Ag5CoPd3Sn3 in P3m1, trigonal
functional: DFT (PBE)
remark: doubtful: it includes the strain energy of another functional's geometry
formation energy from the elements: -0.05 eV per atom

Al3GaO6 in R-3, rhombohedral
functional: DFT (PBEsol)
unit cell dimension a: 4.830 Å
lattice parameter c: 26.29 Å
calculated density: 4.626 g/cm3
average nearest-neighbor distance: 1.869 Å
average bond length from Ga to its 6 closest atoms: 1.996 Å

AuPt in P4/mmm, tetragonal
functional: DFT (PBE)
mean atomic volume: 16.7 Å^3/atom

ilmenite-type LiNbO3 in R-3, rhombohedral
functional: PET-OMat-S (machine-learned potential)
C44: 15.51 GPa
ν (Hill average): 0.326
aggregate compressional wave velocity V_P: 5.354 km s⁻¹
aggregate shear-wave velocity V_S: 2.720 km s⁻¹
Debye characteristic temperature from elastic data: 400.6 K
experimental value: LiNbO3 (R3c): longitudinal speed of sound 6.57 km/s (acoustic velocity for backward Brillouin scattering), Debye temperature 503 K (diffraction, niobium-rich crystal, X-ray Debye-Waller factor); LiNbO3 (trigonal, R3c): Poisson's ratio 0.258 (single crystal, 293 K, Hill average of single-crystal constants, adiabatic, resonance), transverse speed of sound 3.777 km/s (single crystal, 293 K, Hill average of single-crystal constants, adiabatic, resonance)

Ag2Cr3Se5STe in P31m
functional: DFT (PBEsol)
mean atomic volume: 18.6 Å^3/atom

PbCdSnTe3 in P3m1
functional: AM05
mean density of states in a window of roughly ±0.2 eV centred on E_F: 0.065 states/eV per atom

BaTe, slab model of the (110) surface, ≈10 Å thick, Ba → Pb substitution at the outermost Ba sites
functional: DFT (PBEsol)
calculated lowest direct band-gap energy E_dir: 0.870 eV

Ba2MnO6Ti in Fm-3m, cubic, neutral barium monovacancy (V_{Ba}), supercell size: 30 atoms
functional: DFT (PBEsol)
remark: not the ground state
average outward movement of the atoms coordinating the defect site: 0.024 Å
maximum host-atom displacement Δr_max: 0.208 Å

HfTaC2 in Cm
functional: PET-OMat-S (machine-learned potential)
G_VRH: 189.8 GPa
Young's modulus (Voigt–Reuss–Hill average): 461.2 GPa
ν (Hill average): 0.215
experimental value: HfTaC2 (alloy, Fm-3m): Young's modulus 559.3 GPa

TiSi2-type Ge2Ti, (100) face, 6.2-Å-thick slab
functional: PBE+rVV10L
E_vac − E_F: 4.08 eV

B2 AgLi, (110) face, 13.5-Å-thick slab
functional: DFT (PBE)
average nearest-neighbor distance: 2.724 Å
film thickness (nucleus to nucleus): 11.57 Å
shortest interatomic contact: 2.663 Å

ClFeI3Mg, 2D sheet
functional: DFT (PBEsol)
highest spin moment of any atom: 3.375 Bohr magnetons

Al2CoNi in P4/mmm, tetragonal, (110) face, 8.0-Å-thick slab
functional: DFT (PBEsol)
E_vac − E_F: 4.89 eV

Mg2S3Se3SnZn3 in P31m, trigonal, (10-10) face, 12.1-Å-thick slab
functional: DFT (PBE)
surface energy γ: 0.21 J/m²

C2SiTi in R3m, rhombohedral, (11-20) face, 6.4-Å-thick slab
functional: DFT (PBE)
E_vac − E_CBM: 3.48 eV

AlGa3P4 in P-43m, cubic, tin on the gallium site (Sn_{Ga}), 1 in every 12 substituted
functional: DFT (r2SCAN)
unit cell dimension a: 5.483 Å
average bond length at the dopant site (4 nearest neighbors): 2.524 Å
volumetric strain based on volume per atom: 1.308 %